First-principles data

compound, space group, system, method, result, lab value
Mn7Al10Pb2, "P4/nmm, tetragonal", -, r2SCAN meta-GGA, theoretical VBM–CBM gap 0.00 eV, -
"ZnSe, doped with 10^16.89 cm⁻³ N, grown at 1000 °C with anion share 0.31", -, -, HSE (33% exact exchange), acceptor level measured from the valence-band edge 0.0820 eV, -
CsPaO3, "C2/m, monoclinic", -, r2SCAN meta-GGA, V/N 22.0 Å³/atom, -
NaLaSe2, "R-3m, rhombohedral", -, HSE06 hybrid DFT, theoretical VBM–CBM gap 2.80 eV, -
CsCuPtBr6, "P1, triclinic", -, "the learned potential PET-MAD, at its own relaxed structure and not DFT's", V (MLIP-relaxed) 31.68 Å³/atom; formation energy of the structure optimised solely with a machine-learnt potential -0.767 eV per atom; energy above hull after MLIP-only relaxation 46 meV/atom, -
Cs2Ag2IBr3, "Pmma, orthorhombic", -, r2SCAN+rVV10, V/N 34.3 Å³/atom, -
MnO/CaO/Mo(100) at −0.5% strain, -, -, PBE+U, surface work function 2.62 eV; energy of ordering (ΔE_order) 15.6 meV; thin-film stress -7.46 N/m; work per unit area to separate the interface into two free surfaces 1.56 J m⁻², -
−1%-strained NC–Si–NH–Si(O)–F dimer structure, -, -, DFT (PBE), sum of the strain and steric energies 0.93 eV per dimer; ionization energy (IE) 6.73 eV, -
Hf4NS, "P6_3/mmc, hexagonal", compare: mixture, RPBE against the same mixture, E_RPBE(compound) − E_RPBE(competing-phase mixture) 25 meV/atom, -
Sr2LaN2, R-3m, -, r2SCAN+rVV10, theoretical density 4.59 g/cc; E_coh 4.60 eV per atom; total DOS at the Fermi energy 0.168 per eV per atom, -
CuRhO2, "P6_3/mmc, hexagonal", -, r2SCAN meta-GGA, theoretical density 7.04 g/cc; signed distance to the hull of all other phases (positive above) -36 meV/atom; E_coh 4.56 eV per atom, -
CsLiWO4, "P31c, trigonal", -, DFT (PBEsol), E_form -2.27 eV per atom, -
Cu2Al2SeS3, C2, -, HSE06+D3, theoretical VBM–CBM gap 2.95 eV, -
LaTaO2F4, "C2/m, monoclinic", -, r2SCAN+rVV10, E_form -3.77 eV per atom, -
ZrNBr, R-3m, -, r2SCAN+rVV10, V/N 18.7 Å³/atom, ZrNBr (Pmmn): volume = 21.37 Å³/atom (diffraction)
"Si: silicon with 3 B and 1 Ga added, and 3 Si removed, structure 54de44", -, -, PBEsol, energy relative to the starting structure 0.07 eV, -